DFT results

r2SCAN predicts that Nb4Al3 (I4/mmm) (+1.5% biaxial strain in the (001) plane) has a cell volume per atom of 17.7 A^3/atom.
SevenNet-0 (machine-learned potential) gives FeRhPtNi (#47) a cell volume per atom of 13.1 A^3/atom.
In experiments on SrZnF4 (I41/a), the volume is 14.42 Å³/atom (diffraction). PET-OMat-S (machine-learned potential) predicts that SrZnF4 (#63) has a cell volume per atom of 15.1 A^3/atom.
In experiments on unstrained C2H2N4O12 (P21/c), the volume is 11.43 Å³/atom (173 K, diffraction). r2SCAN+D3(BJ) predicts that C2H2N4O12 (#14) (+2.4% equibiaxial strain in (010)) has a cell volume per atom of 11.6 A^3/atom.
MACE-MPA-0 (machine-learned potential) gives Hf4Pd3Au (#6) a cell volume per atom of 19.0 A^3/atom.
PBEsol predicts that In6Al3GaP10 (#6) (-3% equibiaxial strain in (100)) has a cell volume per atom of 22.4 A^3/atom.
LDA predicts that NbAu (P4/mmm) (+2% biaxial strain in the (001) plane) has a cell volume per atom of 16.8 A^3/atom.
PBEsol predicts that YWF6 (#225) (+0.5% equibiaxial strain in (001)) has a cell volume per atom of 18.5 A^3/atom.
r2SCAN gives Pb3Zn3Se4Te2 (#156) a cell volume per atom of 32.3 A^3/atom.
Experimentally, unstrained TaRu (P4/mmm) has a volume of 15.96 Å³/atom (diffraction). PBEsol gives TaRu (P4/mmm) (-0.75% uniaxial strain along [001]) a cell volume per atom of 15.5 A^3/atom.
SevenNet-l3i5 (machine-learned potential) predicts that BGa3Al3Sb7 (R3m) has a cell volume per atom of 28.0 A^3/atom.
PBEsol predicts that Li2MgI4 (#65) has a cell volume per atom of 29.4 A^3/atom.
rigid-ion Morse (force field) gives Ruddlesden-Popper strontium orthostannate (#139) (under 6 GPa pressure) a cell volume per atom of 14.3 A^3/atom.
PBEsol predicts that Cd2Sn2HgTe5 (#2) (P-1 chemical order, 44% hetero-pairs) has a cell volume per atom of 28.4 A^3/atom.
HSE06 predicts that Nb8Pd (#69) has a cell volume per atom of 17.4 A^3/atom.
EAM (force field) predicts that Fe5Al2 (#166) has a cell volume per atom of 12.6 A^3/atom.
r2SCAN gives GaAlN2 (#156) (P3m1 chemical order, 50% hetero-pairs) a cell volume per atom of 10.9 A^3/atom.
r2SCAN predicts that CsMg2Hg2As3 (#47) has a cell volume per atom of 27.4 A^3/atom.
PBEsol gives CuInGeS4 (#82) a cell volume per atom of 21.7 A^3/atom.
In experiments on ZnS (F-43m), the volume is 20.51 Å³/atom (diffraction). PBEsol+D3(BJ) predicts that zinc-blende ZnS (#216) has a cell volume per atom of 18.7 A^3/atom.
Experiment gives C16H11N3 (P-1) at ambient pressure a volume of 9.89 Å³/atom (293 K, diffraction). r2SCAN+D3(BJ) gives C16H11N3 (#2) (under 2 GPa pressure) a cell volume per atom of 8.5 A^3/atom.
PBEsol gives Ba2PtAl (R3m) a cell volume per atom of 36.6 A^3/atom.
In experiments on unstrained HgO (Pnma), the volume is 16.07 Å³/atom (diffraction). HSE06+D3 gives orthorhombic mercuric oxide (-2.4% equibiaxial strain in (010)) a cell volume per atom of 16.8 A^3/atom.
PET-OMat-S (machine-learned potential) gives Ag5Al3 (#156) a cell volume per atom of 17.2 A^3/atom.